DFT results

| formula | space group | system | method | remark | result | experiment |
|---|---|---|---|---|---|---|
| Hf1 O8 Zr3 | P-4m2 | biaxially strained by +2.25% in the (001) plane, cell otherwise fixed | HSE06@PBE | - | calculated E$_g$ 5.79 eV | - |
| Cd3 S5 Zn2 | I4/mmm | - | SevenNet-l3i5 (machine-learned potential) | - | volume 19.3 Å^3/atom | - |
| Si1 Zr1 | Cmmm | - | LDA | - | a-axis length 3.843 Å; lattice parameter b 4.612 Å; c 3.847 Å; volumetric mass density 5.811 g cm⁻³; mean distance to the closest neighbouring atom 2.719 Å | Si1 Zr1 (FeB type, Pnma): density 5.65 g/cm³ (x-ray) |
| AuVO2 | R-3m | - | PET-OMAD-S (machine-learned potential) | - | polycrystalline shear modulus in the Voigt-Reuss-Hill approximation 24.55 GPa; E$_{VRH}$ 64.74 GPa; elastic modulus C$_{11}$ 270.9 GPa; elastic modulus C$_{12}$ 98.28 GPa; elastic modulus C$_{13}$ 13.09 GPa; elastic modulus C$_{33}$ 29.26 GPa | - |
| berthierite (FeSb$_2$S$_4$) | - | (001)-plane biaxial strain: +1.2% | PET-OMAD-S (machine-learned potential) | - | strain energy 1.927 meV/atom; half-trace of the in-plane stress tensor (compression negative) 1.301 GPa | - |
| C1 N3 V2 W2 | Pmm2 | - | MACE-MPA-0 (machine-learned potential) | without LO-TO splitting | highest Γ-point phonon frequency 582 1/cm | - |
| WC-type NbN | P-6m2 | - | PBEsol | - | volume 10.7 Å^3/atom | volume 10.44 Å³/atom (diffraction) |
| WZrS3Se | P3m1 | at 2 GPa | rev-vdW-DF2 | - | volume 19.9 Å^3/atom | - |
| Ga2 S1 Se1 | R3m | - | PET-OMAD-S+D3(BJ) (machine-learned potential) | - | polycrystalline shear modulus in the Voigt-Reuss-Hill approximation 26.68 GPa; E$_{VRH}$ 65.64 GPa; elastic modulus C$_{11}$ 115.2 GPa; elastic modulus C$_{12}$ 27.45 GPa; elastic modulus C$_{13}$ 13.07 GPa; elastic modulus C$_{33}$ 54.99 GPa | - |
| Al7 As8 Ga1 | P-4m2 | (001)-plane biaxial strain: +2% | HSE06 | - | calculated smallest direct gap 1.887 eV | - |
| Eu2Ir3Al9 | Cmcm | - | PBE+U | - | volume 17.6 Å^3/atom | - |
| Ge1 P1 Se3 | P2$_1$/c | - | PBEsol | - | hole effective mass (harmonic mean over directions) 0.972 m_e | - |